First-principles data

Y2Pt2In (Immm) / HSE06 / calculated band gap 0.00 eV
Al4GaN2As3 (R3m), -0.75% isotropic strain within the (0001) plane / r2SCAN+SOC / average DOS within approximately ±0.2 eV of the Fermi level 0.041 states/eV per atom / strain energy 1.270 meV/atom / mean in-plane normal stress in the tension-positive convention -1.534 GPa
B4N3P (Cm) / PET-MAD-S 1.6 (machine-learned potential) / shear modulus (VRH average) 251.0 GPa / VRH Young's modulus 576.9 GPa / Poisson's ratio (Voigt–Reuss–Hill average) 0.149 / Vickers hardness (empirical model) 37.90 GPa / polycrystalline longitudinal sound velocity 13.56 km s⁻¹ / transverse elastic wave velocity in the polycrystal 8.706 km s⁻¹
cadmium gallium sulfide Cd2Ga2S5 (P-3m1) / rVV10 / V/N 22.2 A^3/atom
barium aluminate (BaAl2O4) (Ama2) / r2SCAN+D4 / ε_s 9.5
CrMn2Ni (Fm-3m) / PBEsol (remark: doubtful) / V/N 11.2 A^3/atom
VSiC2 (R3m) / PBEsol / softest optical mode frequency at q = 0 (negative if unstable) 167.7 cm⁻¹
NbHf2Se2Te4 (P3m1), +0.5% strain applied along the [11-20] axis / r2SCAN+D3(BJ)-ATM / V/N 27.9 A^3/atom
scandium potassium sulfide ScKS2 (R-3m) / r2SCAN / V/N 23.1 A^3/atom; vs experiment: volume = 22.76 Å³/atom (292 K, diffraction)
ordered Si0.75Ge0.25O2 (C2) / M05-2X / calculated band gap 10.21 eV
PbCa3Te2Br4 (Pm) / LDA / m_h* (harmonic average over directions) 0.691 m_e
Cu2CoIrS4 (Pm) / r2SCAN / formation energy per atom -0.40 eV per atom
Ag3NO3S (R3c) / HSE06 / calculated band gap 2.83 eV
YSeI (Pmmn), -2% isotropic strain within the (001) plane / r2SCAN+D3(BJ) / calculated band gap 2.47 eV
Cd3BeTe3Se (R3m) / BEEF-vdW / CBM effective mass 0.09 m_e
cesium silver bromide CsAg2Br3 (Immm) / MS1 / formation energy per atom -0.90 eV per atom
rubidium cadmium bismuth iodide RbCdBiI6 (P312) / PBEsol+D3 / V/N 43.0 A^3/atom
scandium indium selenide ScInSe3 (P21/m) / DD-r2SCANH / calculated min. direct gap 2.437 eV
magnesium mercury zinc telluride Mg2HgZn2Te5 (R3m), P = 1 GPa / PBEsol+D3(BJ) / calculated band gap 0.75 eV
platinum (Pt) (Fm-3m), +1% isotropic strain within the (110) plane / r2SCAN / λ_e-ph 0.709 / electron MFP at 300 K 4.964 nm; vs experiment: unstrained Pt (Fm-3m): electron–phonon coupling constant = 0.6 (empirical, from tunnelling, Tc and specific heat)
InYSSe (R3m) / PBEsol / calculated min. direct gap 1.712 eV
gold bismuth tungsten oxide AuBiW2O8 (P-1) / HSEsol / calculated min. direct gap 3.122 eV / m_h* (harmonic average over directions) 2.437 m_e / shear modulus (VRH average) 44.89 GPa / VRH Young's modulus 117.7 GPa / Poisson's ratio (Voigt–Reuss–Hill average) 0.310 / polycrystalline longitudinal sound velocity 4.221 km s⁻¹
sulfur trioxide (SO3) (P21/c), +1% isotropic strain within the (010) plane / rVV10 / softest optical mode frequency at q = 0 (negative if unstable) 44.12 cm⁻¹
ZnPbSeTe (Cc) / LDA / softest optical mode frequency at q = 0 (negative if unstable) 31.21 cm⁻¹